At the r²SCAN level, the (101) surface of AgCu9 (space group P4/mmm) (7.7 Å film) shows a surface energy of 1.65 J m⁻². At the r²SCAN+D3(BJ) level, MoReS3Se (space group P2/m) shows a density of states within about 0.4 eV of the Fermi energy of 0.413 states/eV per atom. According to LDA, the (100) S1 Si1 U1 surface (space group P4/nmm) (5.6 Å thick) has a density of states within about 0.2 eV of the Fermi energy of 2.224 states/eV per atom, a spin polarization near the Fermi level of 61.90 % and a maximum local spin moment of 1.591 μ_B. At the HISS level, the (110) surface of Zr4NiZn3 (space group P4/mmm) (4.6 Å film) shows a density of states within about 0.2 eV of the Fermi energy of 0.600 states/eV per atom. At the r²SCAN+D3(BJ) level, a two-dimensional structure of S3 Sb4 Se3 (space group Pmc2₁) (2-layer slab) shows a cleaving energy of 0.50 J m⁻². According to N12, the (010) La6 P1 S5 surface (space group C2/m) (18.6 Å thick) has a WF of 1.87 eV. At the HISS level, a Ti-on-Sc substitution (Ti(Sc)) in delafossite ScCuO₂ (space group R3̄m) (1 out of 13) (remark: doubtful) shows a computed widest band gap in the vicinity of the Fermi level of 3.502 eV. Measurements on undoped ScCuO2 (3-layer polytype, R-3m) find an optical gap of 3.88 eV (powder, UV-vis absorption spectra). At the PBEsol+SOC level, Cu1 Fe1 Pd2 (space group I4/mmm) shows a density of states within about 0.2 eV of the Fermi energy of 0.490 states/eV per atom, a maximum local spin moment of 3.141 μ_B and a largest orbital moment magnitude on any atom of 0.068 μ_B.